Simulation summary

formula, space group, case, functional, remark, result, lab value
monoclinic In8P6AsSb, "Pm, #6", "Sb_{In} (q = 0) (site 3 of 8), 32-atom supercell, elemental reference states", HSE, doubtful: it includes the strain energy of another functional's geometry, ΔE_f 2.0 eV, -
tetragonal TiRh8, "I4/mmm, #139", "(110) surface, film thickness 22.8 Å", r²SCAN, -, work function Φ 4.8 eV, -
Al2PAs, I-42d, "(110) surface, 9.8 Å film", r²SCAN+D3(BJ)-ATM, -, IP 5.8 eV, -
triclinic Cu2C3S3, "P-1, #2", "Pt_{S} (site 2 of 3), substituted fraction x = 1/12", r²SCAN, -, D(E) averaged from about 0.4 eV below to about 0.4 eV above E_F 0.239 states/eV per atom, -
Cu3In, I4/mmm, "(100) surface, 3.8 Å film", BEEF-vdW, -, D(E) averaged from about 0.2 eV below to about 0.2 eV above E_F 0.454 states/eV per atom, -
orthorhombic CdZnSSe, "Pmn21, #31", "(100) surface, film thickness 4.0 Å", HISS, -, EA 3.2 eV, -
triclinic B5P2AsBi2, "P1, #1", -, PET-MAD-S 1.6 (machine-learned potential), -, volume 15 Å3/atom, -
orthorhombic Pb2SeTe, "Pmn21, #31", "(100) surface, film thickness 4.5 Å", GW (G₀W₀@r²SCAN), -, calculated band gap E_g 2.4 eV, "bulk PbSe0.5Te0.5 (alloy, Fm-3m): band gap = 0.3 eV (300 K, optical gap)"
double perovskite NaLa2RuO6, -, "Li_{Na}, substituted fraction x = 1/4", SCAN+rVV10, not the ground state, total spin moment per cell 12 Bohr magnetons; highest spin magnetic moment among all atomic sites 2.008 Bohr magnetons, -
orthorhombic MoNi5, "Cmmm, #65", "Pt_{Ni} (site 3 of 3), substituted fraction x = 1/30", HSE, -, D(E) averaged from about 0.4 eV below to about 0.4 eV above E_F 0.553 states/eV per atom, -
V2Au3, P4/nmm, -, GGA-PBEsol, doubtful, volume 16 Å3/atom, -
tetragonal Co4Pt3Pd, "P4/mmm, #123", -, r²SCAN, -, unit-cell edge length a 2.670 Å; lattice parameter c 14.93 Å, -
Co3Zn2Ge2, R-3m, "Pd substituting for Co (11-fold site), 1 in 12", GGA-PBEsol, -, substitution energy E_sub -0.3 eV, -
tetragonal PtZn3, "I4/mmm, #139", "(100) surface, film thickness 7.6 Å", AM05, -, work function Φ 3.5 eV, -
YAlN2, Pna21, "(010) surface, 7.0 Å film", GGA-PBEsol, -, surface energy σ 1.5 J/m2, -
triclinic Tl2SiSe3, "P-1, #2", "I_{Se} (site 3 of 3), x_I = 5.56%", HSE, -, calculated energy gap between occupied and unoccupied states 1.269 eV; total spin moment per cell 1 Bohr magnetons; highest spin magnetic moment among all atomic sites 0.247 Bohr magnetons, -
hexagonal BaHg2Ga3, "P6/mmm, #191", -, GGA-PBEsol, -, D(E) averaged from about 0.4 eV below to about 0.4 eV above E_F 0.406 states/eV per atom, -
triclinic CuGaCl2I2, "P1, #1", "V_{Ga} (q = 0), supercell of 36 atoms", r²SCAN, -, total spin moment per cell 1 Bohr magnetons; highest spin magnetic moment among all atomic sites 0.300 Bohr magnetons, -
trigonal CaMgCu2P2, "P-3m1, #164", -, GGA-PBEsol, -, D(E) averaged from about 0.2 eV below to about 0.2 eV above E_F 0.087 states/eV per atom; Voigt–Reuss–Hill shear modulus 47.06 GPa; Young's modulus E in the Hill approximation 119.2 GPa; C11 211.7 GPa; C12 71.31 GPa; C13 43.51 GPa, -
monoclinic InAl3P4, "Pm, #6", "Si_{Al} (site 2 of 3), substituted fraction x = 1/12", HSE, -, calculated largest eigenvalue gap in the neighborhood of the Fermi level 2.143 eV; calculated energy gap between occupied and unoccupied states 0.000 eV, -
trigonal PbSi2C3, "P3m1, #156", -, v2-sregTM, -, median photon energy of the optical transitions 5.479 eV, -
Zr8N2O3, C2/m, "(110) surface, 11.0 Å film", HSE03, -, work function Φ 3.1 eV, -
MgHf2C, R3m, "(11-20) surface, 6.5 Å film", HSE, doubtful: it includes the strain energy of another functional's geometry, surface energy σ 2.1 J/m2, -
tetragonal Nb5Cr4Fe, "P4/mmm, #123", -, GGA-PBEsol, without LO-TO splitting, highest phonon wavenumber at q = 0 (without LO–TO splitting) 288 cm-1, -
trigonal HfNbWC3, "P3m1, #156", "Sc_{Hf}, substituted fraction x = 1/4", r²SCAN, "doubtful: the cells may differ in a second way, such as a distortion that only some of them made, so their differences needn't come from the stated change", substitution energy E_sub -0.3 eV, -
spinel MnNi2O4, -, -, GGA-PBEsol, doubtful: two programs disagree under PBEsol, net magnetization 0.0 μB per atom, -
rhombohedral BaLa2Pt, "R-3m, #166", "(11-20) surface, film thickness 8.4 Å", r²SCAN+SOC, -, work function Φ 2.6 eV, -
monoclinic La4RuZn2, "C2/m, #12", -, BEEF-vdW, -, D(E) averaged from about 0.4 eV below to about 0.4 eV above E_F 0.954 states/eV per atom, -
cubic Fr2NaRhF6, "Fm-3m, #225", -, HSE, -, calculated largest eigenvalue gap in the neighborhood of the Fermi level 4.396 eV; calculated energy gap between occupied and unoccupied states 4.396 eV, -
Cs2InCrI2Cl4, I4/mmm, -, HSE, -, formation energy from the elements -1.5 eV/atom, -
orthorhombic InGaO3, "Cmc21, #36", -, rev-vdW-DF2, -, onset of the high-absorption region (α ≥ 10/μm) 3.067 eV; reflectance at 589 nm 14.66 %; index of refraction at 589 nm 2.232; optical extinction coefficient at a wavelength of 589 nm 0.123; index of refraction at 193 nm 2.018; optical extinction coefficient at a wavelength of 193 nm 0.765, -
triclinic Ge3Si11C2, "P1, #1", "B_{C} (next to 4 Si), substituted fraction x = 1/4", DFT-LDA, doubtful: it includes the strain energy of another functional's geometry, substitution energy E_sub -1.1 eV, -